formula & symmetry & case & theory & remark & result & experimental value \\
\hline
TiZn & Pmma, #51 & lattice fixed to that of TiAl & TM & doubtful: the cell isn't fully relaxed & density of states within about 0.4 eV of the Fermi level 0.966 states/eV per atom & - \\
Ta$_4$W & R$\bar{3}$m, #166 & - & rMS-RPBEl & - & density of states within about 0.2 eV of the Fermi level 1.034 states/eV per atom & - \\
Sn7C & P-43m & - & DFT (r2SCAN) & - & lattice constant a 6.196 Å; density 5.885 g/cm³; mean distance to the nearest neighbour 2.506 Å; shortest distance from Sn to its first shell of neighbours 2.313 Å; longest distance from Sn to its first shell of neighbours 2.828 Å & - \\
Hf$_3$FeAl$_4$ & P4/mmm, #123 & - & LDA (VWN) & - & density of states within about 0.2 eV of the Fermi level 0.722 states/eV per atom & - \\
Ca3Y & Pm-3m & - & HSE12 & - & density of states within about 0.2 eV of the Fermi level 0.652 states/eV per atom; mean Fermi velocity 6.383 10⁵ m/s & - \\
Rb$_2$NaTa$_3$O$_9$ & P$\bar{3}$m1, #164 & lattice fixed to that of K$_2$NaTa$_3$O$_9$ & DFT (r2SCAN) & - & theoretical band gap 2.65 eV & - \\
Au$_2$In$_2$BiSb & P$\bar{4}$m2, #115 & - & r2SCAN+SOC & - & formation energy -0.10 eV per atom & - \\
Mg$_2$SeTe & R$\bar{3}$m, #166 & uniaxially strained by +1% along [1$\bar{1}$00] & DFT (r2SCAN) & - & lowest optical phonon at the zone centre (negative if imaginary) 73.86 cm⁻¹; mean lattice thermal conductivity at 300 K 2.264 W/(m K); lattice thermal conductivity across the c axis at 300 K 2.156 W/(m K); lattice thermal conductivity along the c axis at 300 K 2.479 W/(m K); mean lattice thermal conductivity at 300 K with a single isotope of each element 2.288 W/(m K) & - \\
PtBaH2 & No. 166 & - & DSH & - & theoretical band gap 2.47 eV & - \\
BaSrZn4 & Imm2 & - & DFT (LDA) & - & density of states within about 0.2 eV of the Fermi level 0.626 states/eV per atom & - \\
MgZn$_3$S$_2$Se$_2$ & R3m, #160 & uniaxially strained by -0.5% along [0001] & BEEF-vdW & - & energy relative to the unstrained cell 0.194 meV/atom; uniaxial stress, positive in tension -0.462 GPa & - \\
Fr2NaGaCl5F & I4mm & - & DFT-PBEsol & - & electron effective mass 0.44 electron masses & - \\
FePdCu$_2$ & P4mm, #99 & - & DFT-PBEsol & - & magnetic moment 0.75 μB per atom & - \\
Na$_2$YCuI$_5$Br & P1, #1 & - & PET-OMat-S (machine-learned potential) & - & formation energy -1.27 eV per atom & - \\
ordered Ba$_{0.5}$Ca$_{0.5}$InN & No. 74 & - & DFT (r2SCAN) & - & formation energy -0.53 eV per atom & - \\
PdAlSn & F$\bar{4}$3m, #216 & - & PET-OMAD-S (machine-learned potential) & - & transverse speed of sound in a polycrystal 2.125 km/s; elastic Debye temperature 265.1 K & - \\
SiGe & Imm2 & -2.4% biaxial strain in the (001) plane & PET-OMat-S (machine-learned potential) & - & lowest optical phonon at the zone centre (negative if imaginary) 94.25 cm⁻¹ & - \\
TiSnS$_3$Se & Pm, #6 & at 8 GPa & rVV10 & without LO-TO splitting & highest zone-center phonon 348 cm⁻¹ & - \\
KTaO$_3$ & Cmmm, #65 & - & DFT (r2SCAN) & - & formation energy -2.89 eV per atom & KTaO3 (perovskite, Pm-3m): formation enthalpy = -1408 kJ/mol (powder, calorimetry) \\
HfSn2 & Cmcm & -2.25% biaxial strain in the (001) plane & MACE-MPA-0 (machine-learned potential) & - & volume 22.1 Å³ per atom & - \\
SrYAgSe3 & Cmcm & - & r2SCAN+SOC & - & electron effective mass 0.70 electron masses & - \\
MgCd7SSe7 & P3m1 & -1.5% biaxial strain in the (0001) plane & PET-OMAD-S+D3(BJ) (machine-learned potential) & - & volume 26.2 Å³ per atom & - \\
Ba2AuBi & Fm-3m & on the lattice of Ba2AuSb & r2SCAN+SOC & - & theoretical smallest direct gap 0.768 eV & - \\
MgCd$_4$S$_5$ & R3m, #160 & biaxial ε$_∥$ = -1.2%, (11$\bar{2}$0) plane & DFT (r2SCAN) & without LO-TO splitting & highest zone-center phonon 377 cm⁻¹ & - \\
CsRbLi$_2$S$_2$ & P4mm, #99 & - & SG4 & - & static dielectric constant 8.8 & - \\
AlGa & R$\bar{3}$m, #166 & lattice fixed to that of MgGa & DFT-PBEsol & - & resistivity times mean free path, ρλ (in the basal plane) 6.229 10⁻¹⁶ Ω m² & - \\
ZrNbAl$_6$ & Cmmm, #65 & - & r2SCAN-L & - & theoretical band gap 0.00 eV & - \\
Sr$_2$LaNbO$_6$ & R$\bar{3}$, #148 & - & hybrid DFT (HSE06) & - & theoretical smallest direct gap 5.092 eV & - \\
Pb$_2$CdI$_6$ & P$\bar{3}$1m, #162 & - & rVV10 & - & volume 41.0 Å³ per atom & - \\
Ti$_4$Fe & I4/m, #87 & - & hybrid DFT (HSE06) & - & volume 15.3 Å³ per atom & - \\
V$_2$Mn$_3$Si & R$\bar{3}$m, #166 & - & DFT (r2SCAN) & doubtful & theoretical band gap 0.00 eV & - \\
AlPS4 & I-4 & +1.5% biaxial strain in the (001) plane & DFT-PBEsol & - & energy relative to the unstrained cell 0.354 meV/atom; mean in-plane stress, positive in tension 0.304 GPa & - \\